Crystal & Symmetry & Method & Remark & Result & measured \\
\hline
tetragonal strontium calcium gold oxide SrCaAu4O8 & I-4 & MACE-MPA-0 (machine-learned potential) & - & G_Hill 39.47 GPa; VRH Young's modulus 103.0 GPa; highest zone-center phonon frequency of the computed cell 566.9 cm-1; ΔE_mix vs. I41/a SrAu2O4 and I41/a CaAu2O4 2.366 meV/atom; Poisson's ratio from the Hill-averaged bulk and shear moduli 0.305; polycrystalline longitudinal sound velocity 4.004 km s⁻¹ & - \\
monoclinic ZrHf2S4TeSe & Cm & r2SCAN+D3(BJ) & - & G_Hill 21.88 GPa; VRH Young's modulus 53.20 GPa; highest zone-center phonon frequency of the computed cell 316.1 cm-1; ΔE_mix vs. C2/m Hf2ZrS4Se2 and C2/m Hf2ZrS4Te2 3.281 meV/atom; Poisson's ratio from the Hill-averaged bulk and shear moduli 0.216 & - \\
Rb2BiAsO6 & Fm-3m & MACE-MPA-0 (machine-learned potential) & - & G_Hill 44.33 GPa; VRH Young's modulus 106.6 GPa; highest zone-center phonon frequency of the computed cell 535.7 cm-1; ΔE_mix vs. Pm-3m RbBiO3 and Pm-3m RbAsO3 -73.44 meV/atom; Poisson's ratio from the Hill-averaged bulk and shear moduli 0.202; polycrystalline longitudinal sound velocity 4.460 km s⁻¹ & - \\
Mg2CdZnS2O2 & Pm & GGA-PBEsol & - & G_Hill 23.66 GPa; VRH Young's modulus 64.66 GPa; highest zone-center phonon frequency of the computed cell 576.2 cm-1; ΔE_mix vs. Pm Mg2CdZnO4 and Pm Mg2CdZnS4 44.92 meV/atom; Poisson's ratio from the Hill-averaged bulk and shear moduli 0.366; polycrystalline longitudinal sound velocity 5.322 km s⁻¹ & - \\
orthorhombic iridium nickel germanide IrNiGe2 & Pmn2_1 & SevenNet-l3i5 (machine-learned potential) & - & G_Hill 38.78 GPa; VRH Young's modulus 107.2 GPa & - \\
In2GaAlSb2As2 & Pmm2 & PET-OMat-S (machine-learned potential) & - & G_Hill 25.83 GPa; VRH Young's modulus 65.53 GPa; highest zone-center phonon frequency of the computed cell 305.4 cm-1; ΔE_mix vs. Pmm2 In2GaAlSb4 and Pmm2 In2GaAlAs4 21.35 meV/atom; Poisson's ratio from the Hill-averaged bulk and shear moduli 0.269; hardness (Vickers, empirical estimate) 3.900 GPa & - \\
CsAg2I3 & Cmcm & PET-OMAD-S (machine-learned potential) & - & G_Hill 5.18 GPa; VRH Young's modulus 13.30 GPa; Poisson's ratio from the Hill-averaged bulk and shear moduli 0.285; polycrystalline longitudinal sound velocity 1.821 km s⁻¹; S-wave velocity of the polycrystalline material 0.998 km s⁻¹; θ_D from elastic constants 97.81 K & - \\
MgZnSiO4 & Imma & rigid-ion Morse (force field) & - & G_Hill 102.8 GPa; VRH Young's modulus 261.1 GPa; highest zone-center phonon frequency of the computed cell 885.2 cm-1 & - \\
triclinic Fe-Pt-Ni-Pd compound Fe2Pt2NiPd & P1 & EAM (force field) & - & G_Hill 54.16 GPa; VRH Young's modulus 149.0 GPa; highest zone-center phonon frequency of the computed cell 250.2 cm-1; ΔE_mix vs. Cm FePtNi and Cm FePtPd 13.67 meV/atom; Poisson's ratio from the Hill-averaged bulk and shear moduli 0.376; polycrystalline longitudinal sound velocity 4.351 km s⁻¹ & - \\
zinc-blende InAs & F-43m & GGA-PBE & doubtful & G_Hill 18.84 GPa; VRH Young's modulus 50.05 GPa; elastic stiffness c11 66.37 GPa; elastic stiffness c12 39.71 GPa; elastic stiffness c44 23.75 GPa; Poisson's ratio from the Hill-averaged bulk and shear moduli 0.328 & shear modulus 29.5 GPa (isotropic average of measured elastic constants), Young's modulus 74 GPa, C11 83.29 GPa (zincblende, 298 K, n-type, ultrasound), C12 45.26 GPa (zinc blende, 300 K), C44 39.6 GPa, Poisson's ratio 0.282 (isotropic average of measured elastic constants) \\
trigonal Ga6PAs5 & P3m1 & GFN1-xTB (tight binding) & - & G_Hill 29.96 GPa; VRH Young's modulus 76.81 GPa; elastic stiffness c11 102.9 GPa; elastic stiffness c12 42.40 GPa; elastic stiffness c13 28.68 GPa; elastic stiffness c33 123.5 GPa & - \\
orthorhombic lithium copper gold oxide Li2CuAuO2 & Fmmm & SevenNet-0 (machine-learned potential) & - & G_Hill 27.55 GPa; VRH Young's modulus 72.71 GPa; highest zone-center phonon frequency of the computed cell 596.6 cm-1; Poisson's ratio from the Hill-averaged bulk and shear moduli 0.320; polycrystalline longitudinal sound velocity 3.920 km s⁻¹; S-wave velocity of the polycrystalline material 2.018 km s⁻¹ & - \\